tetragonal magnesium zinc oxide Mg2ZnO3 (P4/nmm), -1.5% strain applied along the [100] axis by r2SCAN → volume 9.4 Å³/atom
Li5CdCu4 (Cmmm) by HISS → volume 15.0 Å³/atom
L12 TiPt3 (Pm-3m), under 8 GPa by r²SCAN+rVV10 → volume 14.6 Å³/atom; vs lab value: TiPt3 (Pm-3m) at ambient pressure: volume = 14.80 Å³/atom (diffraction)
tetragonal CaGeAs2 (I-42d) by HSE06 → volume 25.7 Å³/atom
W2AlC (P63/mmc), -2.25% biaxial strain in the (10-10) plane by PBEsol → volume 12.7 Å³/atom
LaAgIn5 (P4/mmm) by r2SCAN → volume 25.9 Å³/atom
cubic yttrium zirconium oxide Y3ZrO (Pm-3m) by rSCAN → volume 22.6 Å³/atom
NaIF2 (P63/mmc) by PBEsol+D3(BJ) → volume 20.2 Å³/atom